Computed values

- InAl2PAs2 (I-4m2), at 0.5 GPa: PW91 reciprocal of the direction-averaged inverse hole effective mass 0.192 m_e
- KLaTi2O6 (Fm-3m): LDA+U bulk modulus B 208 GPa
- GeFe2O4 (Fd-3m), ferromagnetic configuration: GGA-PBEsol volume per atom 10.4 Å3/atom; vs measured: GeFe2O4 (Fd-3m): volume 10.63 Å³/atom (diffraction)
- Pb2SnSeTe2 (Imm2): CHGNet 0.3.0 (machine-learned potential) volume per atom 32.8 Å3/atom
- ordered Cd0.5Zn0.5S (P6_3mc), biaxially strained by +2% in the (10-10) plane: GGA-PBEsol (remark: without LO-TO splitting) highest optical phonon frequency at Γ 327 cm^-1
- CdMnTe2 (R3m): GGA-PBE (remark: not the ground state) net spin moment 1.25 μ_B/atom
- Ba2La2MnO6 (I4/mmm), -1.5% uniaxial strain along [110], other dimensions held: GGA-PBEsol (remark: doubtful) DOS near EF (about ±0.4 eV) 0.204 states/eV per atom, spin polarization ratio near the Fermi energy -36.58 %
- Pb5MgS4Se2 (Amm2): LDA (remark: doubtful: it includes the strain energy of another functional's geometry) E_form -0.59 eV/atom
- Li2HfMoO6 (R3): GGA-PBE (remark: doubtful) reciprocal of the direction-averaged inverse hole effective mass 2.720 m_e
- wurtzite GaSb (P63mc), +1.2% uniaxial strain along [11-20]: GGA-PBEsol mean ε_trans -0.262 %
- fcc nickel monohydride: AM05 bulk modulus B 224 GPa; vs measured: bulk modulus 191 GPa (gamma2, fcc metal lattice with octahedral H (rocksalt), powder, 300 K, x-ray diffraction equation of state)
- ordered Mo0.25W0.75S2 (Imm2): rVV10 calculated min. direct gap 1.505 eV; vs measured: Mo0.25W0.75S2 (alloy, P63/mmc): band gap 2.27 eV (1 layer, 300 K, scanning tunnelling spectroscopy)
- Mg2SnSiN4 (I-4): LDA reciprocal of the direction-averaged inverse hole effective mass 1.072 m_e
- SrIn2Ag (P4/mmm): GGA-PBE calculated electronic band gap 0.00 eV
- SnSi4C5 (R3m), -1% biaxial strain in the (0001) plane: GFN1-xTB (tight binding) reciprocal of the direction-averaged inverse hole effective mass 1.151 m_e, strain energy Es 3.662 meV per atom, mean in-plane stress σ∥ (positive = tensile) -5.103 GPa
- CdZnGe2O6 (R3): MACE-MPA-0 (machine-learned potential) softest optical mode frequency at q = 0 (negative if unstable) 85.40 cm^-1
- In2GaAs3 (I-4m2): GGA-PBEsol softest optical mode frequency at q = 0 (negative if unstable) 45.39 cm^-1
- Mg2PbZnTe4 (R3m): GGA-PBE E_form -0.58 eV/atom
- wurtzite cadmium monosulfide: Stillinger-Weber (force field) G_Hill 41.72 GPa, E_Hill 101.9 GPa, elastic modulus C11 118.8 GPa, elastic modulus C12 34.38 GPa, elastic modulus C13 30.00 GPa, elastic modulus C33 123.2 GPa; vs measured: shear modulus 15 GPa, Young's modulus 42 GPa (hexagonal, polycrystal, 293 K), C11 84.3 GPa (wurtzite), C12 54 GPa, C13 46.2 GPa (hexagonal, single crystal, constant electric field), C33 93.6 GPa
- WSeTe (P3m1): optB88-vdW volume per atom 24.3 Å3/atom
- W3Mo5N8 (P-3m1): vdW-DF-C09 volume per atom 10.0 Å3/atom
- K2Co3O4 (C2/c): r²SCAN maximum spin magnetic moment on a single atom 2.540 μ_B
- ordered Hf0.25Zr0.75O2 (Pm-3m): HSE06 calculated min. direct gap 5.042 eV
- ordered ZrSi0.5Ge0.5 (Pmmm): GGA-PBE (remark: doubtful: it includes the strain energy of another functional's geometry) E_form -0.57 eV/atom
- PbSiN2 (P3m1), +1% (0001) biaxial strain, out-of-plane dimension fixed: PBE+rVV10L calculated min. direct gap 1.295 eV
- V2Si3C5 (P3m1): MACE-MPA-0 (machine-learned potential) volume per atom 11.0 Å3/atom
- strontium titanium trioxide (SrTiO3) (R3m): LDA (VWN) calculated min. direct gap 2.261 eV; vs measured: SrTiO3 (Pm-3m): smallest direct gap 3.85 eV (spectroscopic ellipsometry at room temperature)
- Sb2SeTe2, two-dimensional (2D) nanosheet, both in-plane lattice constants changed by +1%: GGA-PBE (remark: doubtful) conduction band minimum below the vacuum level 4.37 eV
- NaZnAs (P4/nmm), biaxially strained by +0.75% in the (001) plane: r²SCAN strain energy Es 0.613 meV per atom, mean in-plane stress σ∥ (positive = tensile) 0.769 GPa
- Mo4SSe4Te3 (P3m1), biaxially strained by +1% in the (0001) plane: PET-OMat-S+D3(BJ) (machine-learned potential) strain energy Es 2.536 meV per atom, mean in-plane stress σ∥ (positive = tensile) 1.893 GPa
- sodium monosulfide (Na2S) (P6_3/mmc): r²SCAN calculated min. direct gap 2.513 eV
- Ga4P2AsSb (Cm), sheared by +0.75% between the [100] and [010] axes: GGA-PBE mean distance to the closest neighbouring atom 2.434 angstrom, shortest center-to-vertex distance in the As coordination polyhedron 2.440 angstrom, d_max from As to its first coordination shell 2.512 angstrom